Calculated properties

Q: What does PBE+D3(BJ) give for trigonal Al4SSe3 (No. 156)?
A: The cell volume per atom is 23.7 Å3/atom.

Task: estimate the mBJ result for rhombohedral In2O6SnZr (No. 155) (remark: doubtful).
Answer: electron effective mass m* 1.30 m_0

Q: What does LDA give for In8P3As2Sb3 (Pm) (-1.5% biaxial strain in the (100) plane)?
A: The calculated E_gap is 0.00 eV.

Q: What does LDA give for Ba2Ti2Se3Te3 (P-6m2) (at 2 GPa) (remark: doubtful)?
A: The electronic DOS in a window of about ±0.2 eV centered on the Fermi energy is 0.435 states/eV per atom.

Task: estimate the PBE+U result for monoclinic LuO9V3 (No. 11).
Answer: E_form -2.64 eV atom⁻¹

Task: estimate the LDA result for orthorhombic Pb2TiZr (No. 51).
Answer: a-axis length 8.280 Å, cell parameter along the b axis 4.117 Å, lattice constant c 5.038 Å, density 10.71 g cm⁻³ and average nearest-neighbor distance 2.920 Å

In the lab, AlAs (F-43m) shows a volume of 22.67 Å³/atom (diffraction).
Task: estimate the LDA result for hexagonal aluminium arsenide (No. 194).
Answer: cell volume per atom 25.5 Å3/atom

Task: estimate the SevenNet-0 (machine-learned potential) result for Ag2Cu7Sn2Bi (P3m1).
Answer: E_form 0.11 eV atom⁻¹

Task: estimate the WC result for cubic SrTiO3 (Pm-3m) (remark: doubtful: it includes the strain energy of another functional's geometry).
Answer: energy per atom referenced to the P4mm structure 0.21 meV/atom

Task: estimate the PBEsol result for tetragonal Al2AsSb (No. 123) (at a pressure of 1 GPa).
Answer: calculated E_gap 0.00 eV

Experiment gives unstrained Mn2Sb (tetragonal, P4/nmm) a saturation moment per atom of 0.627 μB.
Q: What does PBE give for Cu2Sb-type dimanganese antimonide (+1.5% uniaxial deformation along [001])?
A: The total magnetic moment per atom is 0.00 μ_B/atom.

When InSb (zincblende, F-43m) is measured, the formation enthalpy is -30.5 kJ/mol (300 K).
Q: What does PBE+D4 give for wurtzite indium(III) antimonide (initially wurtzite)?
A: The E_form is -0.03 eV atom⁻¹.